DFT results

Q: What does TPSS give for bcc Mo (under 10 GPa)?
A: The calculated Eg is 0.0 eV.
In the lab, Mo (Im-3m) at ambient pressure shows a band gap of 0 eV (a metal, no gap).

Task: estimate the r2SCAN meta-GGA result for PbGe2SiO8 [P3m1].
Answer: calculated Eg 1.8 eV

Task: estimate the DFT (PBEsol) result for SiO2 [#136] (constrained to the GeO2 lattice).
Answer: calculated Eg 2.5 eV
In experiments on unstrained SiO2 (amorphous), the band gap is 8.9 eV (approximate).

Task: estimate the GW (G₀W₀@PBE) result for ScNbO4 [#115] (remark: doubtful: the step to a band edge, which was taken from another method's bands, may not hold here).
Answer: calculated Eg 3.0 eV
Experiment gives ScNbO4 (monoclinic wolframite-type, P2/c) a band gap of 4.8 eV (powder, UV-vis diffuse reflectance).

Q: What does DFT (PBE) give for TaSbO5 [#107]?
A: The calculated Eg is 1.3 eV.

Task: estimate the DFT (PBEsol) result for ZrVW [Imma] (-1% biaxial strain in the (001) plane).
Answer: calculated Eg 0.0 eV

Q: What does HSEsol give for ordered BaZr0.5Ti0.5O3 [#225]?
A: The calculated Eg is 3.9 eV.
As measured, BaZr0.5Ti0.5O3 (alloy, Pm-3m) has a band gap of 3.3 eV (diffuse reflectance).

Q: What does r2SCAN meta-GGA give for Cu2ZrP2 [#164] (-2.4% axial strain in the [0001] direction)?
A: The calculated Eg is 0.0 eV.

Task: estimate the GW (G₀W₀@LDA) result for rock-salt NaF [#225].
Answer: calculated Eg 10.7 eV
As measured, it has a band gap of 11.6 eV (NaCl structure).

Q: What does r2SCAN+SOC give for Ge2BiSb3Te8 [#6] (-0.8% equibiaxial strain in (001)) (remark: doubtful: the gap is so narrow that the bands may be crossed or inverted)?
A: The calculated Eg is 0.1 eV.

Q: What does AM05 give for Fe3PtPd4Ni4 [#25] ([100], [010] shear strain component = +0.75%)?
A: The calculated Eg is 0.0 eV.

Q: What does DFT-LDA give for VO [#139] ([110], [001] shear strain component = +3.6%)?
A: The calculated Eg is 0.0 eV.

Task: estimate the HSE06@PBE result for GeNbAsO6 [P312].
Answer: calculated Eg 2.2 eV

Task: estimate the DFT (PBEsol) result for wurtzite InSb [#186] ([0001], [11-20] shear strain component = +1.5%).
Answer: calculated Eg 0.0 eV
In the lab, unstrained InSb (zincblende, F-43m) shows a band gap of 0.17 eV (300 K).

Q: What does DFT (PBEsol) give for TiMoSi2 [#11] (-3.6% strain along [001], no Poisson relaxation)?
A: The calculated Eg is 0.0 eV.

Q: What does r2SCAN meta-GGA give for Sn2GeC [#115] (-1% equibiaxial strain in (001))?
A: The calculated Eg is 0.0 eV.

Q: What does PBE0@PBE give for ordered Sn0.25Ge0.5Si0.25O2 [#12] (-1.5% equibiaxial strain in (001))?
A: The calculated Eg is 5.2 eV.

Task: estimate the DFT-LDA result for ordered PbS0.25Se0.25Te0.5 [#12] (+1.5% strain along [100], no Poisson relaxation).
Answer: calculated Eg 0.3 eV

Task: estimate the HSE06 hybrid DFT result for a sheet of W2S3Se.
Answer: calculated Eg 2.4 eV

Q: What does HSE06@PBE give for ordered Ge0.5Si0.5O2 [#4]?
A: The calculated Eg is 5.7 eV.

Q: What does HSE06@PBE give for Rb2Sn2O3 [#166] (-0.5% equibiaxial strain in (0001))?
A: The calculated Eg is 1.9 eV.

Task: estimate the HSE06 hybrid DFT result for ZrSiO4 [#216].
Answer: calculated Eg 6.5 eV
Measurements on ZrSiO4 (I41/amd) find a band gap of 7.1 eV (estimate from synchrotron-excited luminescence spectra).

Task: estimate the DFT (PBE) result for a free-standing 2D crystal of GeS.
Answer: calculated Eg 1.8 eV

Q: What does AM05 give for Li3Hg2SbO6 [#12]?
A: The calculated Eg is 0.7 eV.